DFT results

GGA-PBEsol predicts that an I atom occupying a Te lattice site (I$_{\mathrm{Te}}$) in InNi$_5$Te (space group P4/mmm) (on 1 of 4 sublattice sites) has a substitutional energy of 1.21 eV.
PBEsol+DMFT gives Ti2WCo3Ge3 (space group Amm2) a largest long-lived d-shell local moment in the paramagnetic state of 0.290 μ_B, a largest equal-time local magnetic moment of any d shell of 1.613 μ_B and a mass enhancement factor of 1.375.
GGA-PBEsol predicts that ScNi3PtAu (space group R3m) has a calculated E$_{gap}$ of 0.00 eV.
r²SCAN predicts that AlCoFe (space group P3m1) has a lattice parameter a of 4.014 Å and a lattice constant c of 5.003 Å.
r²SCAN+rVV10 gives L12 Rh$_3$Nb(3 1 1) (t$_{film}$ = 5.8 Å) a workfunction of 4.31 eV.
GGA-PBEsol predicts that Hg$_2$Cd$_5$Zn$_3$Se$_2$Te$_8$ (space group Pm) has a cell volume per atom of 30.9 Å³/atom.
DFT-LDA predicts that a La atom occupying a Ti lattice site (La$_{\mathrm{Ti}}$) in L12 Ir$_3$Ti (space group Pm$\bar{3}$m) (on 1 of 8 sublattice sites) has a DOS within ~0.4 eV of E$_F$ of 0.789 states/eV per atom.
MACE-MPA-0 (machine-learned potential) predicts that Sb substituting for Ge in Li2SnGeS4 (space group Cm) (1 in 4) has a substitutional energy of 1.30 eV.
r²SCAN predicts that a neutral B interstitial in CaPdGa2Ge (space group I4mm) (25-atom cell, from the pure elements) has a ΔE$_f$ of 2.24 eV.
SevenNet-l3i5 (machine-learned potential) gives ordered PbS$_{0.2}$Te$_{0.8}$ (space group Immm) a shear modulus (VRH average) of 20.38 GPa, an aggregate Young's modulus Y (VRH) of 51.99 GPa, a largest normal-mode wavenumber at the simulation cell's Brillouin-zone center of 157.6 cm⁻¹, a ν$_H$ of 0.276, a v$_L$ (polycrystal) of 2.907 km s⁻¹ and an aggregate shear-wave velocity V$_S$ of 1.618 km s⁻¹.
GGA-PBEsol predicts that a Br atom occupying a S lattice site (Br$_{\mathrm{S}}$) in stannite HgCu$_2$GeS$_4$ (space group I$\bar{4}$2m) (on 1 of 16 sublattice sites) has a substitutional energy of 0.81 eV.
r²SCAN predicts that ZnCu$_2$Br$_4$(1 0 1) (space group I$\bar{4}$2m) (t$_{film}$ = 14.9 Å) has a valence band maximum below the vacuum level of 5.57 eV.
MS-B86bl gives neutral antisite Mo on the Al sublattice (Mo$_{\mathrm{Al}}$) (site 5 of 5) in Al$_9$NiMo$_2$ (space group P1) (36-site supercell, all Δμ = 0 relative to the elemental phases) (remark: doubtful: it includes the strain energy of another functional's geometry) a ΔE$_f$ of 0.62 eV.
BEEF-vdW predicts that BiIn$_2$Se (space group C2/m) has a cell volume per atom of 30.1 Å³/atom.
r²SCAN gives neutral antisite Sc on the Ag sublattice (Sc$_{\mathrm{Ag}}$) in AgPd$_2$Sc$_2$ (space group P4/mbm) (30-site supercell) a mean radial displacement of the defect's first coordination shell (positive outward) of 0.043 Å and a maximum host-atom displacement of 0.241 Å.
GGA-PBEsol gives a Sn atom occupying an In lattice site (Sn$_{\mathrm{In}}$) in In$_2$RuY$_6$ (space group P31m) (on 1 of 6 sublattice sites) a substitutional energy of -0.91 eV.
r²SCAN gives the (0001) surface of Rh3Ga2Al2 (space group R-3m) (20.2 Å film) a calculated E$_{gap}$ of 0.00 eV.
GGA-PBEsol predicts that Cu$_8$Cr(1 1 0) (space group I4/mmm) (t$_{film}$ = 10.8 Å) has a γ$_{surf}$ of 1.78 J m-2.
GGA-PBEsol gives a neutral Sb vacancy in BaPd2SnSb (space group P4/nmm) (30-atom cell, from the pure elements) (remark: doubtful) a ΔE$_f$ of 2.55 eV.
GGA-PBEsol predicts that a neutral vacancy on the La sublattice (V$_{\mathrm{La}}$) (site 2 of 4) in H-type La$_2$Si$_2$O$_7$ (space group P$\bar{1}$) (44-site supercell, all Δμ = 0 relative to the elemental phases) has a ΔE$_f$ of 14.15 eV.
HSE predicts that a two-dimensional crystal of GeSe (space group R$\bar{3}$m) (4 ML) has a valence band maximum below the vacuum level of 4.54 eV. Experimentally, GeSe (orthorhombic layered, Pnma) has an ionisation energy of 5.48 eV (XPS).
GGA-PBEsol predicts that ZnSrCl$_4$(0 0 1) (space group I4$_1$/a) (t$_{film}$ = 14.3 Å) has an electron affinity χ of 3.11 eV.
EV93 gives a two-dimensional crystal of VHgO$_3$ (space group P$\bar{1}$) (2 ML) an electron affinity χ of 4.85 eV.
r²SCAN predicts that a Ta atom occupying a Hf lattice site (Ta$_{\mathrm{Hf}}$) in TiZr$_3$Hf$_2$N$_6$ (space group C2/m) (on 1 of 6 sublattice sites) has a DOS within ~0.4 eV of E$_F$ of 0.362 states/eV per atom.
GGA-PBEsol predicts that AlMn$_2$ (space group I4/mmm) has a cell volume per atom of 11.3 Å³/atom.
GGA-PBEsol predicts that Sn3Ge4C (space group R3m) has a DOS within ~0.4 eV of E$_F$ of 0.197 states/eV per atom and a mixing energy relative to Sn$_3$Ge$_5$ and Sn$_3$C$_5$ in the P$\bar{4}$3m structure of 99.79 meV/atom.
r²SCAN predicts that W2IrPt (space group P4/mmm) has a formation energy per atom of -0.24 eV per atom.
r²SCAN+D3(BJ) gives a two-dimensional crystal of PdPt$_2$Se$_6$ (space group P$\bar{3}$1m) (2 ML) an electron affinity χ of 4.87 eV.
GGA-PBEsol gives a Zn substitutional (Zn$_{\mathrm{Si}}$) (site 1 of 3) in open-framework Si (Si24) (on 1 of 60 sublattice sites) (remark: doubtful: the moment doesn't fit the electron count, so bands are partly filled on this k-mesh) a total magnetic moment per cell of 0.792 μ_B and a largest atomic spin magnetic moment of 0.120 μ_B.
HSE gives the (010) surface of SrBiO2Br (space group P21/m) (4.2 Å film) a calculated E$_{gap}$ of 4.20 eV.
r²SCAN+D3(BJ) predicts that a neutral O interstitial in In7GaSe7S (space group Pm) (32-atom cell, from the pure elements) has a ΔE$_f$ of -2.32 eV.
DFT-LDA predicts that Cu substituting for Ca in CaGeO3 perovskite (space group Pnma) (1 in 8) (remark: doubtful: the run may have ended in a false, metastable or unconverged electronic or spin state) has a total magnetic moment per cell of 0.000 μ_B and a largest atomic spin magnetic moment of 0.000 μ_B.